Calculated properties

formula & symmetry & system & method & remark & result & experimental value \\
\hline
WRu2Al & Fm-3m & - & PBE & - & theoretical E$_{g}$ 0.00 eV & - \\
NbTaRuCo$_{5}$ & Pmm2, orthorhombic & - & PBEsol & - & density of states within about 0.2 eV of the Fermi energy 1.007 states/eV per atom & - \\
ceria (CeO2) & Fm-3m & - & HSE06 & - & theoretical E$_{g}$ 3.64 eV & band gap = 3.2 eV (cubic) \\
CoNiCu & Cm & - & MACE-MPA-0 (machine-learned potential) & - & VRH shear modulus G 69.41 GPa; modulus of elasticity (Hill average) 182.6 GPa; ν$_{VRH}$ 0.315; longitudinal wave speed c$_{L}$ in a polycrystal 5.374 km s⁻¹; polycrystalline shear wave velocity 2.790 km s⁻¹; Θ$_{D}$ (elastic) 415.0 K & - \\
BaSrBi$_{6}$ & P4/mmm, tetragonal & - & MS2 & doubtful: it includes the strain energy of another functional's geometry & heat of formation -0.51 eV atom⁻¹ & - \\
4H-carborundum & - & initially P63mc, polymorph 1 & PET-MAD-S 1.6 (machine-learned potential) & doubtful: it includes the strain energy of another functional's geometry & relative total energy (P-6m2 phase taken as zero) -516.9 meV/atom & - \\
Pb$_{3}$SSe$_{2}$ & Immm, orthorhombic & - & PBE & - & cell volume per atom 29.1 Å³ per atom & - \\
ZnTe & F-43m & - & AM05 & - & cell volume per atom 28.2 Å³ per atom & volume = 28.22 Å³/atom (diffraction) \\
cupric telluride (CuTe) & - & sheet, ε$_{biax}$ = +4.5% in plane & PET-OMat-S (machine-learned potential) & without LO-TO splitting & highest optical phonon frequency at Γ 174 1/cm & - \\
HfV5CN5 & P3m1 & -2.4% biaxial strain in the (0001) plane & PBE & - & density of states within about 0.4 eV of the Fermi energy 0.573 states/eV per atom; E$_{strain}$ 18.26 meV/atom; average in-plane stress (tensile positive) -13.22 GPa & - \\
elemental bismuth (Bi) & P4/nmm, tetragonal & at a pressure of 3 GPa & LDA & - & frequency of the lowest Γ-point optical mode (negative values denote imaginary frequencies) 15.54 1/cm & - \\
K$_{3}$SbTe$_{4}$ & I-43m, cubic & - & PBEsol & - & bulk modulus 13 GPa & - \\
WMo$_{2}$ & Fmmm, orthorhombic & with the lattice vectors of NbMo$_{2}$ & PBE & - & density of states within about 0.2 eV of the Fermi energy 0.564 states/eV per atom; mean Fermi velocity ⟨v$_{F}$⟩ 7.223 10⁵ m/s; VRH shear modulus G 114.4 GPa; modulus of elasticity (Hill average) 295.7 GPa; direction-averaged Drude plasma frequency 7.427 eV; ρ × λ (directional average) 7.509 10⁻¹⁶ Ω m² & - \\
sodium chromate(VI) (Na$_{2}$CrO$_{4}$) & Cmcm, orthorhombic & - & LDA & - & hole effective mass m$_{h}$* harmonically averaged over directions 3.237 m₀ & - \\
Ta4VN5 & P-6m2 & +0.8% biaxial strain in the (0001) plane & SCAN & - & density of states within about 0.2 eV of the Fermi energy 0.055 states/eV per atom; E$_{strain}$ 2.985 meV/atom; average in-plane stress (tensile positive) 6.247 GPa & - \\
chromium(III) vanadate (CrVO$_{4}$) & Cmmm, orthorhombic & P2/m symmetry prior to optimization & rSCAN & doubtful: it includes the strain energy of another functional's geometry & heat of formation -2.44 eV atom⁻¹ & - \\